Formula	Symmetry	System	Functional	Remark	Result	expt.
0.8-µm-thick Ga3InP4 doped at 1×10¹⁶ cm⁻³	-	-	VASP (PBE)	-	breakdown voltage 36.9 V; log10 of the tunnelling current at breakdown -11.4 A/cm²; field at which holes ionise 10⁴ times per cm 0.428 MV/cm	-
Ni(pyrazine)2ZrF6 at +0.9% strain	-	-	r2SCAN-D4	-	binding of Xe 32.6 kJ/mol	-
orthorhombic CdPd2Sr2(011) slab	Immm	-	r2SCAN meta-GGA	-	work function 3.14 eV	-
triclinic La2PO2	P-1	-	r2SCAN meta-GGA	-	net moment 0.00 μB/atom	-
monoclinic Sn2SiO4	C2/c	-	r2SCAN+rVV10	-	density 4.25 g/cm³; cohesive energy 5.38 eV/atom	-
hexagonal Mn3Hf3BAs2	P-62m	-	r2SCAN meta-GGA	-	largest atomic moment 3.10 μB; magnetisation 0.70 T; size of the spin polarisation at Fermi level 24 %; lead of parallel spins over the best other order 29.7 meV per magnetic atom	-
orthorhombic GaNaBr4	P212121	-	r2SCAN+rVV10	-	net moment 0.00 μB/atom	-
hexagonal NiBaAs	P63/mmc	-	DFT (PBEsol)	-	density 6.52 g/cm³; states at Fermi level 0.89 per eV per atom	-
cubic AuNi4Tm(111) slab	F-43m	-	RPBE	on the Ni side of (111), nearest to Ni	barrier to splitting adsorbed CO in RPBE 2.47 eV; barrier to splitting gaseous CO in RPBE 0.66 eV; energy of CO's fragments side by side in RPBE 0.14 eV; transition-state energy for splitting CO in RPBE 0.66 eV	-
1T-SnSe2	P-3m1	-	optB86b-vdW	-	energy of formation -0.34 eV/atom	formation enthalpy -120 kJ/mol (298 K, thermochemical tables)
Sc2Ge2O7	Fd-3m	-	r2SCAN meta-GGA	-	energy of formation -2.77 eV/atom	-
BiCd2O2(PO4)	Pna21	-	r2SCAN meta-GGA	-	volume 14.0 Å³/atom	-
Sn–vacancy pair in polar HfO2 (four-coordinated vacancy site, Δμ(O) = −3.9 eV)	-	-	VASP (PBEsol, Makov-Payne)	-	depth of the first electron 2.33 eV; optical depth of the first electron 3.61 eV; correlation energy U -0.445 eV	-
orthorhombic IrThYb	Cmcm	-	r2SCAN+rVV10	-	volume 26.7 Å³/atom	-
hexagonal Al3Pt	P63/mmc	-	r2SCAN meta-GGA	-	net moment 0.00 μB/atom	-
monoclinic SiO2(001) slab	C2/m	-	r2SCAN+rVV10	may be polar	surface energy 1.71 J/m2	SiO2 (amorphous): mean surface energy 0.26 J/m² (296 K, total surface energy, anhydrous, heat of solution)
trigonal BaK2Te2	P-3m1	compare: mixture	BEEF-vdW	-	formation energy in BEEF-vdW -1.336 eV per atom; spread of the formation energy over BEEF-vdW's ensemble 0.114 eV per atom; spread of the energy above the mixture of its competing phases 8 meV per atom; share of the ensemble in which it lies below the mixture of its competing phases 0.0 %	-
Heusler SnCuRh2	-	-	DFT (PBEsol)	-	energy of formation -0.35 eV/atom	-
rhombohedral HgSiF6	R-3	-	r2SCAN meta-GGA	-	density 5.71 g/cm³; energy above competing phases -21 meV/atom; cohesive energy 4.04 eV/atom	-
trigonal Al3Pt2	P-3m1	-	r2SCAN meta-GGA	-	energy of formation -1.08 eV/atom	formation enthalpy -475 kJ/mol, or -0.9846 eV/atom (quoted from the de Boer and Pretorius compilations)
orthorhombic AlK5S4	I222	-	r2SCAN meta-GGA	-	net moment 0.00 μB/atom	-
orthorhombic AlRu2Y2(100) slab	Immm	-	RPBE	-	adsorption energy of whole N2 in RPBE -0.23 eV	-
B19 IrMo(011) slab	Pmma	-	DFT (PBE)	-	work function 4.62 eV	-
monoclinic Ga22Pd4Rh7Li11	C2/m	-	r2SCAN meta-GGA	-	volume 13.8 Å³/atom	-
monoclinic Au2CuCsS2	C2/m	-	r2SCAN+rVV10	-	density 7.95 g/cm³; energy above competing phases 200 meV/atom; cohesive energy 3.48 eV/atom	-
hexagonal RhY2Si3	P6/mmm	-	r2SCAN meta-GGA	-	volume 19.2 Å³/atom	-
cotunnite-type CaH2	Pnma	(100) surface	r2SCAN+rVV10	-	ionization energy 5.71 eV	-
HfN on nitride planes Al·Al·Ga·Al·Ga·Al·Ga on GaN at −2% strain, In in channel plane 4	-	-	DFT (PBEsol)	planes in order from the GaN	sheet density 14.5 10¹²/cm²; mean barrier height 1.15 eV; least buckling of a nitride plane 0.59 Å; depth of the electron gas 7.89 Å; subband splitting 1.06 eV	-
Ni2Cu5Zn4	I4/mmm	-	r2SCAN meta-GGA	-	net moment 0.00 μB/atom	-
CuI:Se ([Se] = 10^15 cm⁻³, growth temperature 250 °C, anion share 0.85)	-	-	HSE (33% exact exchange) defect energies in mass action	-	log10 of the holes per cm³ 20.30; supersaturation 0.124 eV	-
trigonal AlThSi2	P-3m1	-	r2SCAN meta-GGA	-	energy of formation -0.47 eV/atom	-
cubic NiK2F6	Fm-3m	-	r2SCAN meta-GGA	-	volume 14.4 Å³/atom	-